At the PET-OMat-S (machine-learned potential) level, ordered Sc0.8In0.2N(1 1 0) (I4/mmm, tetragonal) (9.1 Å film) shows a surface energy σ of 1.0 J/m².

According to PBE0@PBE, a two-dimensional (2D) nanosheet of antimony(III) sulfide (Pnma, orthorhombic) (1 layer) has a CBM depth below vacuum of 3.6 eV.

According to r2SCAN+rVV10, a neutral W-on-Nb antisite defect (W(Nb)) (next to 6 Se) in NbWSSe3 (Pmm2, orthorhombic) (24-atom cell) has an avg. 1NN radial relaxation around the defect (+ outward, − inward) of -0.039 Å and a greatest distance moved by any host atom of 0.066 Å.

According to r2SCAN, a two-dimensional (2D) nanosheet of BiSbTe3 (P2_1/m, monoclinic) (1 layer) has a CBM depth below vacuum of 4.2 eV.

At the optB88-vdW level, a two-dimensional (2D) nanosheet of InSbTe3 (R3m, rhombohedral) (2 layers) shows a WF of 4.7 eV.

According to LDA, W at the Mo position (W(Mo)) (next to 2 S, 1 Se and 3 Te) in a sheet of ordered MoSe0.25S0.75Te (1 in 16) (remark: doubtful) has an E_vac − E_VBM of 5.9 eV.

At the PBE+D3 level, ordered InSe0.5S0.5 (P-3m1, trigonal) shows a formation energy of -0.6 eV/atom.

At the PBE+D3 level, In2AlAs2Sb(0 1 0) (Imm2, orthorhombic) (4.3 Å film) shows an E_vac − E_VBM of 4.6 eV.

According to r2SCAN, Y at the La position (Y(La)) in LaBi2 (Cmce, orthorhombic) (1 in 8) (remark: doubtful: it includes the strain energy of another functional's geometry) has a substitution energy of 0.6 eV.

According to vdW-DF2, a two-dimensional (2D) nanosheet of ordered W0.5Mo0.5S1.5Te0.5 (Pmn2_1, orthorhombic) (1 layer) has a calculated band gap of 1.7 eV.

At the r2SCAN level, cubic perovskite cesium lead tribromide shows an orientationally averaged effective hole mass (harmonic average) of 0.176 m_e. When CsPbBr3 (Pnma) is measured, the hole mass is 0.26 m_e (angle-resolved photoelectron spectroscopy).

According to PET-MAD-S 1.6+D3(BJ) (machine-learned potential), NaHFCl(11-20) (R3m, rhombohedral) (6.1 Å film) has a surface energy σ of 0.2 J/m².

According to PBE, ordered Mg0.25Cd0.75O (Pm-3m, cubic) has an electronic DOS in a window of about ±0.4 eV centered on the Fermi energy of 0.026 states/eV per atom.

At the SevenNet-0 (machine-learned potential) level, NaS2 (I-42d) shows a formation energy of -0.6 eV/atom. In the lab, NaS2 (I-42d) shows a formation enthalpy of -49.2 kcal/mol (298 K).

At the optB88-vdW level, a two-dimensional (2D) nanosheet of ordered MoS1.5Se0.5 (P2_1/m, monoclinic) (2 layers) shows an E_vac − E_VBM of 5.2 eV.

According to PBE, a neutral P vacancy (site 1 of 2) in Nb4AsP3 (C2) (32-atom cell, from the pure elements) has a defect formation energy of 4.3 eV.

At the PET-OMAD-S (machine-learned potential) level, Al substituting for C (site 1 of 3) in C3GeSi6 (Cm) (1 in 9) shows a substitution energy of 1.2 eV.

According to RPBE, C at the N position (C(N)) (next to 4 Ga) in InGa2N3 (I-4m2, tetragonal) (under +2% of biaxial strain in the (001) plane (on the ordered crystal's own axes), 16.7% C) has a calculated widest DOS gap near the Fermi level EF of 0.836 eV and a calculated energy gap between occupied and unoccupied states of 0.000 eV.

At the rSCAN level, ordered AlAs0.5P0.5(11-20) (P3m1, trigonal) (5.9 Å film) shows an E_vac − E_VBM of 5.9 eV.

At the PBEsol level, a (110) thin film of cobalt monoaluminide (about 8 Å thick, with Ga for the outermost Al) shows a WF of 5.0 eV.

At the PBE+D4 level, a two-dimensional (2D) nanosheet of AlB2N3 shows a frequency of the highest optical mode at Γ in the computed cell of 1187 cm⁻¹.

At the rev-vdW-DF2 level, AlBNP(11-20) (P3m1, trigonal) (4.8 Å film) shows a CBM depth below vacuum of 4.2 eV.

At the PBEsol level, HfSeTe (P3m1, trigonal) shows an electronic DOS in a window of about ±0.2 eV centered on the Fermi energy of 0.191 states/eV per atom and an average Fermi velocity of 4.206 10⁵ m/s.

At the PBEsol level, SrPtSi(0 0 1) (P2_13, cubic) (12.9 Å film) shows a WF of 3.4 eV.

At the r2SCAN+D3(BJ) level, monoclinic germanium monophosphide shows a mean interlayer distance of 6.500 Å.

At the vdW-DF-cx level, ordered Ge0.5Si0.5O2(0 1 0) (P2_1/c, monoclinic) (6.5 Å film) shows a CBM depth below vacuum of 5.5 eV.

At the GFN1-xTB (tight binding) level, Si6SnGe5 (P31m, trigonal) shows a VRH shear modulus G of 36.26 GPa, a modulus of elasticity (Hill average) of 94.05 GPa, a frequency of the highest optical mode at Γ in the computed cell of 396.5 cm⁻¹, an enthalpy of mixing ΔH_mix from the P-6m2 end members SiGe and SiSn of -58.54 meV per atom, a Hill-averaged Poisson ratio of 0.297 and a HV (empirical estimate) of 5.475 GPa.

According to r2SCAN, AgAuIn2O4(11-20) (P-6m2, hexagonal) (6.6 Å film) has an E_vac − E_VBM of 4.7 eV.

According to MACE-MPA-0 (machine-learned potential), Se at the Cl position (Se(Cl)) in alpha-caesium chloride (1 in 16) has a substitution energy of 3.0 eV.

According to r2SCAN, the (11-20) surface of ScAl3N4 (P3m1) (4.8 Å film) has a CBM depth below vacuum of 2.5 eV.

According to optB88-vdW, HfTaC2 (P4/mmm) has an electronic DOS in a window of about ±0.2 eV centered on the Fermi energy of 0.269 states/eV per atom and an average Fermi velocity of 7.964 10⁵ m/s.

At the PBE level, CaMg(1 0 0) (Cmmm, orthorhombic) (3.9 Å film) shows an average distance from each atom to its closest neighbor of 3.340 Å, a film thickness (nucleus to nucleus) of 2.720 Å and a shortest interatomic distance d_min of 3.136 Å.